DFT results

With r2SCAN, we obtain for TiC (Fm-3m) (on the lattice of VC) a calculated Eg of 0.00 eV.

With optB88-vdW, we obtain for GeSi2O6 (C222, #21) (-1% strain applied along the [100] axis) a calculated Eg of 4.47 eV.

With HSE06@PBE, we obtain for In2GaAlN4 (P3m1) (P3m1 order with 20% unlike pairs) a calculated Eg of 1.11 eV.

With HSE06@PBE, we obtain for Zn2SnGeN4 (Pc, #7) (+0.75% strain applied along the [001] axis) a calculated Eg of 1.89 eV.

Calculations on CrSe2 (P6_3/mmc, #194) (+2% (0001) biaxial strain, out-of-plane dimension fixed) with PBE0 yield a calculated Eg of 1.58 eV. Measurements on CrSe2 (1H (trigonal prismatic) monolayer, P63/mmc) find a band gap of 0.75 eV (monolayer, film, nanostructure, scanning tunneling spectroscopy).

Calculations on TlInN2 (P3m1, #156) (under biaxial strain of +1% in the (10-10) plane) with PBE0 yield a calculated Eg of 0.84 eV.

With PBE0, we obtain for WMoSTe3 (P3m1, #156) (sheared by +3.6% between the [11-20] and [0001] axes) a calculated Eg of 1.47 eV.

Calculations on SnMgSe2 (P4mm, #99) (under 4 GPa pressure) with HSE06 yield a calculated Eg of 0.00 eV.

With PBEsol, we obtain for Ga4AsSb3 (Cm) a calculated Eg of 0.00 eV. Experiment gives GaAs0.25Sb0.75 (alloy, F-43m) a band gap of 0.68 eV (polycrystal, 300 K, optical).

With PBEsol, we obtain for a 2D sheet of ordered W0.5Mo0.5Te2 (biaxially strained in plane by +1.5%) a calculated Eg of 0.00 eV.

With GW (G₀W₀@PBEsol), we obtain for CaTiO2S (P4/mmm, #123) a calculated Eg of 1.98 eV.

With PBEsol, we obtain for LiBiHf2O6 (I-42m, #121) (under 8 GPa pressure) a calculated Eg of 2.33 eV.

With HSE06@PBE, we obtain for HgCl (I4/mmm) (on the lattice of HgBr) a calculated Eg of 3.70 eV. In experiments on unstrained HgCl (I4/mmm), the band gap is 3.5 eV.

Calculations on monoclinic GaAlO3 (C2/m) (+3.6% shear strain between [010] and [001]) with HSE06@PBE yield a calculated Eg of 5.17 eV. When GaAlO3 (alloy, R-3c) is measured, the band gap is 6.45 eV (film, XPS energy-loss onset).

With HSE06@PBE, we obtain for a 2D sheet of CaZnCl4 a calculated Eg of 5.53 eV.

With HSE06, we obtain for α-LiAlO2 (R-3m, #166) a calculated Eg of 8.34 eV.